Computed values

formula  symmetry  system  experimental value  method  remark  result
Zr8V  I4/mmm  -1.5% biaxial strain in the (001) plane  -  PBEsol+DMFT  -  largest screened d-shell local moment in the paramagnetic phase 1.821 Bohr magnetons; max. instantaneous d moment 2.503 Bohr magnetons
Ni  No. 139  -  Ni (Fm-3m): volume 10.94 Å³/atom (293 K, diffraction)  EAM (force field)  -  volume per atom 11.2 Å³ per atom
C₁₀H₈Br₂F₂N₂Pd  No. 2  -  -  rev-vdW-DF2  -  computed band gap 2.31 eV
C12H16Cl4N2O6Pt  P-1  at 4 GPa  -  HSE06+D3(BJ)  -  wavenumber of the lowest-lying optical phonon at the Brillouin zone centre (negative if imaginary) 57.02 cm⁻¹
YScAlIn₃Te₆  No. 5  C2 order with 53% unlike pairs  -  r2SCAN  -  volume per atom 31.1 Å³ per atom
CsTaCl₆  No. 216  -  CsTaCl6 (phase not stated): formation enthalpy -1410 kJ/mol (single crystal, 298 K)  PET-OMat-S (machine-learned potential)  -  heat of formation -1.80 eV/atom
ScSeF  No. 186  -  -  PET-MAD-S 1.6 (machine-learned potential)  -  elastic tensor component C44 43.61 GPa; isotropic Poisson ratio (VRH) 0.260; isotropic aggregate VP 5.607 km s⁻¹; aggregate shear-wave velocity VS 3.193 km s⁻¹; θD from elastic constants 405.2 K
SnCd₂HgS₄  No. 121  -  -  PBEsol  without LO-TO splitting  highest phonon wavenumber at q = 0 (without LO–TO splitting) 293 cm⁻¹
InAl₇N₂Sb₆  No. 25  -  -  r2SCAN  doubtful: it relaxed to a cell whose proportions differ from the given one's by over 8%  heat of formation -0.12 eV/atom
Ag₂Zn₅Al  No. 55  -  -  r²SCAN-L  doubtful: it includes the strain energy of another functional's geometry  heat of formation 0.04 eV/atom
Ag₃BiSe₄  No. 31  -  -  r2SCAN  -  volume per atom 28.3 Å³ per atom
NaLi2Rh3S6  R-3  +1.6% uniaxial strain along [0001]  -  r2SCAN  -  volume per atom 16.7 Å³ per atom
CdHg₃Te₄  No. 38  -  -  SCAN0  -  computed smallest direct gap 0.631 eV
MoCo₂NiSi₅  No. 8  +1% uniaxial strain along [001], other dimensions held  -  OFR2  -  electronic density of states near the Fermi level (within about 0.2 eV) 0.139 states/eV per atom
Hf2Sn3Te10  P-3m1  -  -  r²SCAN+rVV10  -  computed band gap 0.00 eV
Ga₄NAs₂Sb  No. 160  on the lattice of In4NAs2Sb  -  r2SCAN  -  electronic density of states near the Fermi level (within about 0.2 eV) 0.121 states/eV per atom